ordered Hg₀.₄Zn₀.₆S₀.₈Se₀.₂ (Imm2) by PBEsol -> ΔEf -0.52 eV/atom
ordered PdSe₀.₂₅S₁.₇₅ (R3) by PBE -> ΔEf -0.20 eV/atom
ZrTi₂Ta₂N₅ (Immm) by AM05 -> ΔEf -1.72 eV/atom
ordered Cs₁.₅K₀.₅PO₃F (Pmn2₁) by r2SCAN -> ΔEf -2.64 eV/atom
Pb₂CGe (R3m) by PBEsol -> ΔEf 1.03 eV/atom
Ni₃Sn₂Sb₂ (C2/m) by r2SCAN (remark: doubtful: it includes the strain energy of another functional's geometry) -> ΔEf -0.14 eV/atom
HfNF (P-1) by PBE -> ΔEf -2.41 eV/atom
Mg₃TeSe₂ (Cmc2₁) by MACE-MPA-0 (machine-learned potential) -> ΔEf -1.14 eV/atom
Hf₃GeO₈ (C2/m) by PW91 (remark: doubtful: it includes the strain energy of another functional's geometry) -> ΔEf -3.10 eV/atom
ordered PbS₀.₆Te₀.₄ (R3̄m) by PBEsol -> ΔEf -0.47 eV/atom
tarbuttite (HZn₂PO₅) by r2SCAN -> ΔEf -1.96 eV/atom
TiIrO₄ (Cmmm) by r²SCAN+D3(BJ)-ATM -> ΔEf -2.08 eV/atom
alpha-cristobalite silicon(IV) oxide (P4₁2₁2) by PBE (remark: doubtful: it includes the strain energy of another functional's geometry) -> ΔEf -2.80 eV/atom [observed: formation enthalpy = -909.5 kJ/mol (α-cristobalite, 298 K)]
ordered HfZr₀.₅Ti₀.₅NbN₃ (C2) by SCAN (remark: doubtful: it includes the strain energy of another functional's geometry) -> ΔEf -1.71 eV/atom
Cr₃TaCN₃ (P3m1) by MACE-MPA-0 (machine-learned potential) -> ΔEf -0.41 eV/atom
Sc2AlN3 (Immm) by LDA (remark: doubtful: it includes the strain energy of another functional's geometry) -> ΔEf -2.06 eV/atom
xenotime YPO4 (I41/amd) by r2SCAN -> ΔEf -3.31 eV/atom
ordered SnTe₀.₅S₀.₅Se (P2/m) by r²SCAN+D3(BJ) (remark: doubtful: it includes the strain energy of another functional's geometry) -> ΔEf -0.37 eV/atom
NbW₃Se₈ (Pmm2) by PET-OMAD-S (machine-learned potential) (remark: doubtful: it includes the strain energy of another functional's geometry) -> ΔEf -0.67 eV/atom
WMo4 (Fmmm) by MACE-MPA-0 (machine-learned potential) -> ΔEf 0.00 eV/atom
PbAs2Se2Te2 (R-3m) by LDA (remark: doubtful: it includes the strain energy of another functional's geometry) -> ΔEf -0.14 eV/atom
Hf₃Ru₃BiAsP (P6̄) by PET-OMat-S (machine-learned potential) -> ΔEf -0.59 eV/atom
AlMo (Cmmm) by PBEsol (remark: doubtful: it includes the strain energy of another functional's geometry) -> ΔEf -0.11 eV/atom
ordered Si₀.₅Ge₀.₅SSe (P1) by PET-OMAD-S+D3(BJ) (machine-learned potential) -> ΔEf -0.44 eV/atom
GeSi3 (P3m1) by r2SCAN -> ΔEf 0.02 eV/atom
Ba2N (R-3m) by PBEsol -> ΔEf -0.72 eV/atom
BiSbSTe₂ (C2/m) by LDA (remark: doubtful: it includes the strain energy of another functional's geometry) -> ΔEf -0.25 eV/atom
I-copper tungsten sulfide by rev-vdW-DF2 -> ΔEf -0.53 eV/atom
Ga3Sc2AlN6 (P31m) by PBE (remark: doubtful: it includes the strain energy of another functional's geometry) -> ΔEf -0.97 eV/atom
ordered AlAs₀.₅Sb₀.₅ (R3m) by PBEsol -> ΔEf -0.23 eV/atom
carborundum (Iba2) by SCAN (remark: doubtful: it includes the strain energy of another functional's geometry) -> ΔEf 0.43 eV/atom [observed: SiC (F-43m): formation enthalpy = -73.1 kJ/mol (give or take 0.033, at 298 K)]
Sc3AlN4 (Pm-3m) by PET-OMAD-S (machine-learned potential) -> ΔEf -1.80 eV/atom